DFT results

Q: What does MVS give for Sn3AuBa (I4mm) (-3% (001) biaxial strain, out-of-plane dimension fixed)?
A: The electronic density of states near the Fermi level (within about 0.2 eV) is 0.180 states/eV per atom.

Task: estimate the r2SCAN-L result for Co2Cr (Cmcm) (+2% (001) biaxial strain, out-of-plane dimension fixed).
Answer: electronic density of states near the Fermi level (within about 0.2 eV) 1.198 states/eV per atom

Q: What does PBEsol give for Al2NiAg (Pmma)?
A: The electronic density of states near the Fermi level (within about 0.2 eV) is 0.304 states/eV per atom.

Task: estimate the r²SCAN result for AlAuPtSc (F-43m).
Answer: electronic density of states near the Fermi level (within about 0.2 eV) 0.434 states/eV per atom and avg. Fermi velocity vF 7.674 10⁵ m/s

Task: estimate the rev-vdW-DF2 result for MoTiSe2Te2 (P3m1) (+2.4% (0001) biaxial strain, out-of-plane dimension fixed) (remark: doubtful: the average over energy may be far from the value at the Fermi level itself, and can even change the other way).
Answer: electronic density of states near the Fermi level (within about 0.2 eV) 0.343 states/eV per atom

Q: What does HISS+SOC give for La2Zn5Al3 (P-4m2) (remark: doubtful)?
A: The electronic density of states near the Fermi level (within about 0.2 eV) is 0.301 states/eV per atom.

Q: What does HSE06 give for SnAg3Pt4 (I4/mmm) (+2.4% (110) biaxial strain, out-of-plane dimension fixed) (remark: doubtful: the k-mesh, or the interpolation on it, may be too coarse)?
A: The electronic density of states near the Fermi level (within about 0.2 eV) is 0.325 states/eV per atom.

Task: estimate the r²SCAN result for BiAu2AgSr4 (R-3m).
Answer: electronic density of states near the Fermi level (within about 0.2 eV) 0.408 states/eV per atom

Task: estimate the MS1 result for Hf3Ge2 (P4/mbm) (+4.5% shear strain between [001] and [110]).
Answer: electronic density of states near the Fermi level (within about 0.2 eV) 0.699 states/eV per atom

Task: estimate the OFR2 result for Cr7V (P4/mmm).
Answer: electronic density of states near the Fermi level (within about 0.2 eV) 0.547 states/eV per atom

Task: estimate the AM05 result for VBiF6 (R-3).
Answer: electronic density of states near the Fermi level (within about 0.2 eV) 0.946 states/eV per atom, degree of spin polarisation around EF 100 % and highest spin moment of any atom 1.507 μ_B

Q: What does r2SCAN+rVV10 give for AlMo4GeC2 (P-6m2) (+2.4% (10-10) biaxial strain, out-of-plane dimension fixed)?
A: The electronic density of states near the Fermi level (within about 0.2 eV) is 0.580 states/eV per atom, the ΔE vs. the undeformed cell is 23.11 meV atom⁻¹ and the average in-plane normal stress (+ tensile, − compressive) is 10.93 GPa.

Task: estimate the PBEsol result for VSi2 (I4/mmm) (on the lattice of VGe2).
Answer: electronic density of states near the Fermi level (within about 0.2 eV) 0.457 states/eV per atom, avg. Fermi velocity vF 4.623 10⁵ m/s, VRH shear modulus G 98.23 GPa, modulus of elasticity (Hill average) 219.8 GPa, elastic modulus C11 165.8 GPa and elastic modulus C12 87.87 GPa
As measured, unstrained VSi2 (P6222) has a shear modulus of 147.9 GPa (single crystal, Hill average of measured single-crystal elastic constants) and a Young's modulus of 331 GPa.

Q: What does r2SCAN+SOC give for CuIr (Pm-3m)?
A: The electronic density of states near the Fermi level (within about 0.2 eV) is 0.906 states/eV per atom, the highest spin moment of any atom is 0.709 μ_B and the maximum on-site orbital magnetic moment (absolute value) is 0.162 μ_B.

Q: What does SOGGA give for YSi2 (yttrium disilicide) (P6/mmm) (under +1.12% shear between [1-100] and [11-20])?
A: The electronic density of states near the Fermi level (within about 0.2 eV) is 0.577 states/eV per atom and the avg. Fermi velocity vF is 6.940 10⁵ m/s.

Task: estimate the WC result for Au3Cu (Pm-3m) (remark: doubtful).
Answer: electronic density of states near the Fermi level (within about 0.2 eV) 0.327 states/eV per atom